At the SevenNet-0+D3(BJ) (machine-learned potential) level, ice VIII (H2O) (I41/amd) shows a V/N of 6.2 Å³/atom. Experimentally, it has a volume of 6.20 Å³/atom (diffraction).
According to MACE-MPA-0 (machine-learned potential), tetragonal Al2PN (P-4m2) has a V/N of 14.8 Å³/atom.
According to PBE+D3(BJ), hexagonal ReMo2NbS8 (P-6m2) (+1.6% biaxial strain parallel to (0001), zero out-of-plane strain) (remark: doubtful) has a largest atomic spin magnetic moment of 0.403 μB.
At the PBE level, tetragonal ordered Mg0.5Zn0.5O (P4/mmm) (+1% biaxial strain parallel to (001)) shows a strain component in the direction normal to (001) of -0.893 %.
According to LDA, a sheet of Hf2ZrSnS8 has a valence band maximum below the vacuum level of 6.63 eV.
At the LDA (VWN) level, tetragonal NiAg (P4/mmm) ([001] axis strained uniaxially by -1.2%) shows a DOS within ~0.2 eV of EF of 1.496 states/eV per atom, an average electron speed at the Fermi level of 2.492 10⁵ m/s, a spin polarization near the Fermi level of -50.73 % and a largest atomic spin magnetic moment of 0.266 μB.
According to PBEsol, tetragonal PtRuMn6N2 (P4/mmm) (+1.5% biaxial strain parallel to (001)) (remark: doubtful) has a net magnetic moment μ of 1.11 Bohr magnetons per atom.
According to PBE+D3(BJ), wurtzite InP (P63mc) (+2% biaxial strain parallel to (0001), zero out-of-plane strain) (remark: without LO-TO splitting) has a highest Γ-point phonon frequency of 314 cm^-1. Experimentally, unstrained InP (zincblende, F-43m) has a highest zone-centre phonon of 308.2 cm⁻¹ (4.2 K, quoted from earlier work).
According to PBEsol, monoclinic B6N5P (Cm) has a bulk elastic modulus of 315 GPa.
At the r2SCAN level, hexagonal diamond Si (under uniaxial strain of +2.4% in the [0001] direction, other dimensions fixed) shows a lowest zone-centre optic mode frequency (negative when imaginary) of 118.8 cm^-1.
At the PBEsol level, tetragonal FeF2 (P42/mnm) (remark: not the ground state; doubtful: differences from other cells or methods may come from unequal k-meshes, smearings or other settings) shows a bulk elastic modulus of 112 GPa. In experiments on FeF2 (P42/mnm), the bulk modulus is 100 GPa (rutile, single crystal, 298 K, isothermal, high-pressure X-ray diffraction).
According to PBEsol, monoclinic Zn6S2Se3Te (Cm) ([010] axis strained uniaxially by -3.6%) (remark: doubtful) has a hole conductivity effective mass (directional harmonic mean) of 0.443 m_e.
At the PBE level, a freestanding sheet of VSe2 (uniaxial strain of +1.5% parallel to the shortest primitive vector) shows a WF of 5.01 eV.
At the PBE level, monoclinic Al2NiPt (P21) (-1.6% biaxial strain parallel to (010)) shows a V/N of 13.5 Å³/atom.
According to PET-MAD-S 1.6+D3(BJ) (machine-learned potential), BaSrHf2O6 (P4/mmm) (+1.5% biaxial strain in the (001) plane) has a V/N of 14.5 Å³/atom.
According to LDA, monoclinic Cu7InO4 (C2/m) ([001] axis strained uniaxially by -0.5%) has an electron band mass of 0.22 m_e.
At the PBEsol level, rhombohedral Li4NCl (R-3m) (-3% biaxial strain parallel to (0001), zero out-of-plane strain) (remark: doubtful) shows a hole conductivity effective mass (directional harmonic mean) of 0.982 m_e.
At the SCAN level, hexagonal Pd4GeTi (P-6m2) shows a DOS within ~0.2 eV of EF of 0.672 states/eV per atom.
According to PBE+U, tetragonal Zn3Fe4V5O16 (P-4m2) has a V/N of 11.3 Å³/atom.
At the MS2 level, IrAl2 (P4/mmm) shows a DOS within ~0.2 eV of EF of 0.326 states/eV per atom and an average electron speed at the Fermi level of 8.395 10⁵ m/s.
At the PBE+U level, monoclinic MoFe6Cd4O16 (C2) shows a V/N of 16.9 Å³/atom.
According to vdW-DF-cx, a sheet of MoSSe (remark: without LO-TO splitting) has a highest Γ-point phonon frequency of 436 cm^-1.
According to PBEsol, a freestanding sheet of SnGeBi4Te8 (remark: doubtful: the gap is so narrow that the bands may be inverted) has a hole conductivity effective mass (directional harmonic mean) of 0.349 m_e.
According to HSE06, TiRuIrAl (P4mm) (at 9 GPa) has a theoretical bandgap of 0.00 eV.